crystal; symmetry; case; functional; remark; result; expt.
Sm₄Re₃Al₅; C222₁; -; r²SCAN; 4f moments left out; total magnetic moment per atom 0.00 μ_B/atom; -
Na₂Si₂₅C₂₄H₁₅I; P1; -; r²SCAN; -; formation energy from the elements -0.26 eV atom⁻¹; -
RaCO3; P21/m; (100) surface; r2SCAN+rVV10; -; γ_surf 0.49 J m⁻²; -
Ba₂CuO(PO₄); Pbcm; -; HSE06; -; calculated electronic band gap 3.35 eV; -
PbLaBiO6; P312; -; r²SCAN; -; K_0 118 GPa; -
(221)-oriented TaZn₂Ga surface; P4/mmm; -; r²SCAN; -; γ_surf 1.82 J m⁻²; -
boron monoselenide (BSe); Cmc2₁; -; r2SCAN+D4; -; K_0 44 GPa; -
Mn2As2O7; P21/c; -; r²SCAN; -; V/N 12.3 Å³/atom; Mn2As2O7 (C2/m): volume 12.57 Å³/atom (295 K, diffraction)
GdAl₂₃GeSi₅O₄₈; Pm; -; r²SCAN; -; "mass per unit volume 3.88 g/cm3; energy relative to the most stable decomposition products 76 meV/atom; cohesion energy 6.35 eV atom⁻¹"; -
(210)-oriented LiGdHg₁₄Be₄Se₂₀ surface; P1; -; r2SCAN+rVV10; -; γ_surf 0.38 J m⁻²; -
W₂O₇; I4̄; -; r²SCAN; -; "modulus of elasticity in shear 44 GPa; elastic modulus 116 GPa"; -
ordered In₀.₅Ga₀.₅S; R3m; -; QSGW with the vertex; -; "fundamental gap from vertex-corrected quasiparticle self-consistent GW 2.31 eV; lowest direct QP bandgap (QSGW incl. vertex correction) 2.31 eV"; -